Computed values

MS2 predicts that SiSn (F-43m) has an electron effective mass of 0.27 m_0. PBE+D3(BJ) gives ordered Ga0.5Al0.5As (P3m1) (remark: without LO-TO splitting) a highest Γ-point phonon frequency of 359 1/cm. DFT (LDA) gives hafnium niobium vanadium selenide (HfNbV2Se8) (P2/m) an E_f of -0.8 eV per atom. DFT-PBEsol gives quartz (SiO2) (P3_221) (-2.4% biaxial strain in the (0001) plane) a static dielectric constant of 5. Experimentally, unstrained SiO2 (quartz, P3121) has a static permittivity of 4.3 (single crystal, low frequency). DFT-PBE predicts that Zn4GeBr4 (P-43m) has an E_f of -0.3 eV per atom. rigid-ion Morse (force field) predicts that calcium tin oxide (CaSnO3) (Amm2) has an atomic volume of 13 Å³ per atom. In experiments on CaSnO3 (Pm-3m), the volume is 10.97 Å³/atom (diffraction). DFT-PBEsol gives TiGeSi2O8 (P3m1) (at 20 GPa) an electron effective mass of 0.95 m_0. DFT-PBE gives Li2CrTe2 (P-4m2) a ρ of 4.032 g/cm³, a mean nearest-neighbour distance of 2.760 Å, a lattice parameter a of 4.457 Å, a cell parameter along the c axis of 6.658 Å and a mean Cr-site bond distance (CN = 4) of 2.745 Å. DFT-PBE gives ordered Hg0.5Zn0.5Te (P3m1) a lattice parameter a of 4.524 Å, a cell parameter along the c axis of 7.471 Å, a ρ of 6.534 g/cm³ and a mean nearest-neighbour distance of 2.736 Å. DFT-PBEsol predicts that Na9Si4 (Cmcm) has an E_f of 0.1 eV per atom. r2SCAN+D3(BJ) predicts that GaB3N3P (Pmm2) has an E_f of -0.5 eV per atom. DFT-PBEsol gives rock-salt TiN (Fm-3m) an electronic DOS in a window of about ±0.2 eV centered on the Fermi energy of 0.403 states/eV per atom, an average v_F of 7.320 10⁵ m/s, a G_VRH of 201.0 GPa, a Young's modulus (Voigt–Reuss–Hill average) of 493.1 GPa, a single-crystal elastic constant C11 of 641.9 GPa and a single-crystal elastic constant C12 of 130.5 GPa. Experiment gives TiN (Fm-3m) a shear modulus of 210 GPa (polycrystal, 298 K), a Young's modulus of 350 GPa, a C11 of 631 GPa (cubic) and a C12 of 165 GPa (cubic). DFT (LDA) predicts that barium iron molybdenum selenide (Ba2FeMoSe6) (I4/m) (remark: doubtful) has an electronic DOS in a window of about ±0.2 eV centered on the Fermi energy of 0.601 states/eV per atom, a spin polarization near the Fermi level of -64.05 % and a maximum site-projected spin moment of 2.358 μ_B. PBE+D3(BJ) gives rhombohedral MoS2 (at 2 GPa) a (V − V_0)/V_0 of -3.438 %. LDA+SOC predicts that ordered Ga0.75Al0.25P (Cm) (-1.5% biaxial strain in the (001) plane) has a calculated band gap of 1.2 eV. MACE-MPA-0 (machine-learned potential) predicts that Ni3Pt (Pm-3m) (on the lattice of Ni3Fe) has a polycrystalline longitudinal elastic wave velocity v_l of 6.310 km/s, an isotropic aggregate V_S of 3.157 km/s and a Debye temperature from elastic constants of 471.8 K. EAM (force field) gives L12 AgAu3 an atomic volume of 17 Å³ per atom. PBE+U predicts that strontium tungsten vanadium oxide (Sr2WVO6) (Fm-3m) has a maximum site-projected spin moment of 2.450 μ_B. hybrid DFT (HSE06) predicts that a sheet of AlN has a calculated lowest direct band-gap energy E_dir of 4.837 eV. DFT (LDA) predicts that calcium cadmium zinc oxide (CaCd2ZnO4) (Pm) (+3.6% shear strain between [010] and [001]) has an E_strained − E_unstrained of 0.997 meV/atom and a τ of 0.595 GPa. GFN1-xTB (tight binding) predicts that GeSi7 (I-42m) (on the lattice of SnSi7) has an electron effective mass of 0.38 m_0. rSCAN predicts that hcp Pt (P6_3/mmc) has an average v_F of 4.073 10⁵ m/s. DFT-PBE predicts that RhAuGe2 (Pmn21) has an E_f of -0.2 eV per atom. MS2 gives silver lithium bismuth antimonide (Ag2Li4BiSb) (P4/nmm) an electronic DOS in a window of about ±0.4 eV centered on the Fermi energy of 0.172 states/eV per atom.